DFT results

1. Al7 As1 Ga1 N7 [Pm], neutral V_Al defect (site 1 of 7), supercell of 32 atoms: r²SCAN0 (remark: doubtful: the moment doesn't fit the electron count, so bands are partly filled on this k-mesh) calculated widest gap in the density of states around EF 0.699 eV, calculated energy separation between the highest filled and lowest empty states 0.000 eV, total magnetic moment per cell 2 μ_B, largest atomic spin magnetic moment 0.467 μ_B
2. As4 Ga5 N1 [Imm2], neutral V_Ga defect (next to 1 N), supercell of 30 atoms: r²SCAN+SOC mean density of states in a window of roughly ±0.4 eV centred on EF 0.251 states/eV per atom
3. Al1 Ba1 Mg1 Pt2(100) slab [I-4m2], 4.3 Å slab: DFT (r2SCAN) electron work function 2.6 eV
4. B2 Ir2 Sr1 [Fddd]: DFT (r2SCAN) mean density of states in a window of roughly ±0.4 eV centred on EF 0.174 states/eV per atom
5. La2Ni2Ga [Cmmm], (100) surface, 3.9 Å film: hybrid DFT (HSE06) (remark: doubtful: it includes the strain energy of another functional's geometry) surface energy σ 1.0 J m-2
6. LaNbO4 [P2/c], (010) surface, 17.0 Å film: DFT (r2SCAN) electron affinity (EA) 3.2 eV
7. ferroelectric lithium niobate, Sb_Li defect, 1/8 substitution: PBE0-1/3 (remark: doubtful: the moment doesn't fit the electron count, so bands are partly filled on this k-mesh) calculated widest gap in the density of states around EF 2.865 eV, calculated energy separation between the highest filled and lowest empty states 0.000 eV, total magnetic moment per cell 0.750 μ_B, largest atomic spin magnetic moment 0.179 μ_B [expt.: LiNbO3 (R3c): optical gap = 3.72 eV (single crystal, undoped)]
8. NaLa2RuO6 [P21/c]: DFT (PBEsol) (remark: not the ground state) largest atomic spin magnetic moment 1.623 μ_B [expt.: ordered moment = 1.87 μB (monoclinic double perovskite, for Ru, 4 K, neutron powder diffraction)]
9. V4AgS8 [I-4m2]: hybrid DFT (HSE06) mean density of states in a window of roughly ±0.4 eV centred on EF 0.522 states/eV per atom
10. B1 Ga1 N1 P1(11-20) slab [P3m1], 7.9 Å slab: DFT (r2SCAN) surface energy σ 1.1 J m-2
11. Pb6 Se5 [C2/m], Bi_Pb defect (site 2 of 2), 1/18 substitution: vdW-DF-cx (remark: doubtful: the cells may differ in a second way, such as a distortion that only some of them made, so their differences needn't come from the stated change) mean density of states in a window of roughly ±0.4 eV centred on EF 0.246 states/eV per atom
12. Mg2Hg2Te3Se [Pm]: HSE12s calculated band-gap energy 1.2 eV